DFT results

| Formula | Space group | Case | Method | Remark | Result | experiment |
|---|---|---|---|---|---|---|
| cubic RbKTiCl6 | F-43m, #216 | neutral rubidium self-interstitial (Rb_i), supercell size: 36 atoms | DFT-HSE06 | - | calculated max. energy gap near EF 2.475 eV; calculated gap between the highest occupied and lowest unoccupied levels 0.294 eV; net magnetic moment of the simulation cell (spin only) 1 μB; maximum local spin moment 0.480 μB | - |
| Heusler-type trimanganese silicide | - | - | DFT-PBEsol | doubtful | cell volume per atom 10.8 Å^3/atom | volume 11.67 Å³/atom (diffraction) |
| rhombohedral AgAl (11-20) | R-3m, #166 | 10.4 Å thin film | PET-MAD-S 1.6 (machine-learned potential) | - | surface energy 1.07 J/m2 | - |
| fluorite-type platinum dialuminide (110) | - | 12.5 Å thin film | DFT-PBEsol | - | WF 4.60 eV | - |
| tetragonal ordered HfSn0.5Si0.5O4 | I-4m2, #119 | hafnium-site bismuth (Bi_Hf) (4-fold site), substitution level 1/4 | DFT-PBE | - | calculated max. energy gap near EF 1.812 eV; calculated gap between the highest occupied and lowest unoccupied levels 0.000 eV | - |
| zinc blende boron phosphide (110) | F-43m, #216 | 4.8 Å thin film | PET-OMAD-S (machine-learned potential) | - | surface energy 2.22 J/m2 | - |
| copper (311) | - | 12.8 Å thin film | DFT-PBE | - | WF 4.25 eV | work function 4.42 eV ((311) face) |
| tetragonal AgCdSb3 | I4mm, #107 | two-dimensional crystal, layer count 3 | r²SCAN+SOC | doubtful | WF 4.87 eV | - |
| trigonal InGaNAs (11-20) | P3m1, #156 | 7.5 Å thin film | DFT-PBEsol | - | conduction band minimum below the vacuum level 4.52 eV | - |
| tetragonal ordered NaAlSi0.5Ge0.5 | P4mm, #99 | sodium-site zirconium (Zr_Na) (next to 4 Al, 4 Ge, 4 Na and 1 Si), substitution level 1/8 | DFT-PBE | - | a 4.200 Å; cell parameter along the c axis 7.284 Å; mean dopant–neighbour distance over the 13 closest atoms 3.267 Å; change in cell volume per atom 0.046 % | - |
| hexagonal sodium antimonide (0001) | - | 19.1 Å thin film | HSE06@PBE | - | conduction band minimum below the vacuum level 2.08 eV | Na3Sb (P63/mmc): electron affinity 2.1 eV |
| trigonal HfZr2N3 | P-3m1, #164 | - | DFT (LDA) | - | density of electronic states g(E) within roughly 0.2 eV on either side of the Fermi level 0.292 states/eV per atom | - |
| trigonal SnSSe | P3m1, #156 | neutral sulfur vacancy (V_S) (site 4 of 4), supercell size: 36 atoms | vdW-DF | - | calculated max. energy gap near EF 0.417 eV; calculated gap between the highest occupied and lowest unoccupied levels 0.417 eV | SnSSe (alloy, P-3m1): band gap 1.59 eV (nanostructure, diffuse reflectance) |
| monoclinic In4Ga2As5P | Cm, #8 | - | MACE-MPA-0 (machine-learned potential) | - | formation energy per atom -0.27 eV atom⁻¹ | - |
| millerite (nickel(II) sulfide) | R3m, #160 | (11-20) slab, 9.4 Å thin film | DFT-PBEsol | - | surface energy 0.82 J/m2 | - |
| orthorhombic chromium(III) oxychloride | Pmmn, #59 | two-dimensional crystal, number of layers: 1 | rev-vdW-DF2 | - | total magnetic moment per atom 1.00 μB per atom | - |